{"formula": "AgCrS2O8", "sg": "C2/m", "xc": "DFT-r2SCAN", "largest atomic spin magnetic moment [μ_B]": 2.870}
{"formula": "Gd2O3", "sg": "P-3m1", "case": "on the lattice of La2O3", "xc": "DFT-PBE", "largest atomic spin magnetic moment [μ_B]": 6.778}
{"formula": "MnZnTe₂", "sg": "P-4m2, no. 115", "xc": "DFT-PBE", "largest atomic spin magnetic moment [μ_B]": 3.995}
{"formula": "MnBiSbTe₄", "case": "atomically thin sheet", "xc": "DFT-PBEsol", "largest atomic spin magnetic moment [μ_B]": 4.084}
{"formula": "VNbO₄", "sg": "P-4m2, no. 115", "xc": "DFT-PBEsol", "largest atomic spin magnetic moment [μ_B]": 1.724}
{"formula": "CoFeGa₄O₈", "sg": "F-43m, no. 216", "case": "at 9 GPa", "xc": "DFT-PBEsol", "largest atomic spin magnetic moment [μ_B]": 3.188}
{"formula": "Mg₁₄CuCoO₁₆", "sg": "P4/mmm, no. 123", "case": "-1.5% (001) biaxial strain", "xc": "DFT-PBEsol", "largest atomic spin magnetic moment [μ_B]": 2.356, "strain-induced change in total energy [meV atom⁻¹]": 4.834, "average in-plane stress (σxx + σyy)/2 (tensile > 0) [GPa]": -5.133}
{"formula": "La₂MnSnO₆", "sg": "C2/m, no. 12", "case": "uniaxial strain ∥ [100]: +2%", "xc": "AM05", "largest atomic spin magnetic moment [μ_B]": 4.397}
{"formula": "PbMn₂SeTe₂", "sg": "Imm2, no. 44", "case": "fixed PbMg₂SeTe₂ cell", "xc": "DFT-PBEsol", "largest atomic spin magnetic moment [μ_B]": 4.314}
{"formula": "NaMnSi₂O₆ clinopyroxene", "xc": "DFT-r2SCAN", "largest atomic spin magnetic moment [μ_B]": 3.750}
{"formula": "manganese dioxide", "sg": "P4₂nm, no. 102", "case": "+3% (001) biaxial strain", "xc": "DFT-PBE", "largest atomic spin magnetic moment [μ_B]": 2.248, "strain-induced change in total energy [meV atom⁻¹]": 18.25, "average in-plane stress (σxx + σyy)/2 (tensile > 0) [GPa]": 9.868, "measured": "unstrained MnO2 (P42/mnm): ordered moment = 2.34 μB (for Mn)"}
{"formula": "Eu₄SrSe₅", "sg": "C2/m, no. 12", "xc": "PBE+U", "largest atomic spin magnetic moment [μ_B]": 6.730}